{"formula": "A15 SnZr3(100) surface", "sg": "No. 223", "xc": "r2SCAN", "work function [eV]": 3.59}
{"formula": "(As4S5)(S8)3", "sg": "P1", "case": "P on S's site", "xc": "the study of a defect (r2SCAN+rVV10, along one configuration coordinate)", "room-temperature width of the acceptor's emission band [eV]": 0.29, "defect's Huang-Rhys factor": 6.8}
{"formula": "SrCa2GeS4", "sg": "Pm", "xc": "r2SCAN", "shear modulus [GPa]": 30, "Young's modulus [GPa]": 75}
{"formula": "RuSeTe(010) surface", "sg": "No. 61", "xc": "r2SCAN", "ionization energy [eV]": 4.91}
{"formula": "Be12GeSi8B3C9N3", "sg": "P63cm", "case": "interstitial H", "xc": "the study of a defect (r2SCAN, against HSE06's band edges)", "defect's formation energy in mid-gap, under the growth that favours it [eV]": 2.10}
{"formula": "O22Sr19", "sg": "No. 123", "xc": "r2SCAN", "density [g/cm³]": 4.71, "cohesive energy [eV/atom]": 5.09}
{"formula": "yttrium nickel telluride Y3NiTe2", "sg": "No. 12", "case": "(10-1) facet", "xc": "RPBE", "adsorption energy of F by RPBE [eV]": -2.16}
{"formula": "O6Pb2Te", "sg": "No. 149", "xc": "r2SCAN", "calculated band gap [eV]": 1.56}
{"formula": "Pd4Ga3Sn", "sg": "P21", "xc": "r2SCAN", "calculated band gap [eV]": 0.00}
{"formula": "barium zinc tantalum oxide Ba2ZnTaO6", "sg": "No. 225", "case": "(210) facet", "xc": "r2SCAN", "surface energy [J/m2]": 0.90}
{"formula": "zirconium aluminum silicide Zr3Al2Si", "sg": "No. 15", "xc": "r2SCAN", "net moment [μB/atom]": 0.00}
{"formula": "CuLi15Ni4O32P8", "sg": "No. 1", "xc": "r2SCAN+U", "density [g/cm³]": 2.96, "energy above competing phases [meV/atom]": 43}
{"formula": "SrCa15YCu31O64", "sg": "P1", "xc": "r2SCAN+U", "energy of formation [eV/atom]": -1.53}
{"formula": "lanthanum manganese titanium oxide LaMnTi2O6", "sg": "No. 137", "xc": "r2SCAN", "energy of formation [eV/atom]": -3.17}
{"formula": "calcium tin fluoride CaSnF6", "sg": "No. 163", "case": "(10-10) facet, against: Si", "xc": "r2SCAN+rVV10", "remark": "about 0.8 eV less on a face of like energy", "semilocal ionisation energy [eV]": 11.21, "semilocal electron affinity [eV]": 4.65}
{"formula": "Ba2HO2Pd", "sg": "No. 71", "xc": "r2SCAN+rVV10", "density [g/cm³]": 6.80, "energy above competing phases [meV/atom]": 68, "cohesive energy [eV/atom]": 4.69, "states at Fermi level [per eV per atom]": 0.07}
{"formula": "silver indium fluoride Ag3InF6", "sg": "No. 14", "xc": "r2SCAN+rVV10", "volume [Å³/atom]": 14.3}
{"formula": "samarium niobium oxide SmNb3O9", "sg": "No. 33", "xc": "r2SCAN", "shear modulus [GPa]": 94, "Young's modulus [GPa]": 240}
{"formula": "CaO4RaSi", "sg": "No. 62", "xc": "r2SCAN", "density [g/cm³]": 5.56, "energy above competing phases [meV/atom]": 46, "cohesive energy [eV/atom]": 6.00}
{"formula": "titanium nitride Ti8N7", "sg": "No. 225", "xc": "r2SCAN", "bulk modulus [GPa]": 265}
{"formula": "ruthenium osmium silicide RuOsSi2", "sg": "No. 4", "xc": "r2SCAN", "calculated band gap [eV]": 0.37}
{"formula": "V3B4", "sg": "Immm", "case": "face: (0 1 5), rich: B", "xc": "r2SCAN", "surface energy of the lowest termination of (015) at the B-rich limit [J/m²]": 3.21}
{"formula": "GeLu12O42SiZr10(40-1) surface", "sg": "No. 8", "xc": "r2SCAN", "remark": "may be polar", "surface energy [J/m2]": 1.37}
{"formula": "Th2Ta2O9", "sg": "C2221", "xc": "r2SCAN", "volume [Å³/atom]": 12.9, "lab value": "volume 12.79 Å³/atom (diffraction)"}
{"formula": "palladium oxide PdO2", "sg": "No. 12", "xc": "r2SCAN+rVV10", "volume [Å³/atom]": 11.0}
{"formula": "As4Be2SiSn", "sg": "No. 82", "xc": "r2SCAN", "bulk modulus [GPa]": 75}
{"formula": "cesium calcium hydride Cs2CaH4", "sg": "No. 139", "xc": "r2SCAN+U ΔSCF, scaled to measurement", "estimated energy of Ce³⁺'s lowest 4f-5d absorption [eV]": 2.27}
{"formula": "GeSe3Si", "sg": "No. 14", "xc": "DD-r2SCANH with spin-orbit coupling", "excess of the least direct gap over the band gap by DD-r2SCANH [eV]": 0.06}
{"formula": "palladium gold tantalum nitride PdAu9Ta12N10", "sg": "No. 25", "case": "(010) facet, slab: large", "xc": "RPBE", "adsorption energy of H by RPBE [eV]": -0.27, "adsorption energy of OH by RPBE [eV]": 1.00, "adsorption energy of H less that of OH by RPBE [eV]": -1.27}
{"formula": "iron aluminum boride Fe5Al3B2", "sg": "No. 127", "xc": "r2SCAN", "shear modulus [GPa]": 53, "Young's modulus [GPa]": 143}
{"formula": "GeMg31O40Zn8", "sg": "No. 83", "xc": "r2SCAN", "energy of formation [eV/atom]": -2.61}
{"formula": "yttrium magnesium hafnium sulfide Y2MgHfS6", "sg": "No. 14", "case": "(110) facet", "xc": "r2SCAN", "surface energy [J/m2]": 0.73}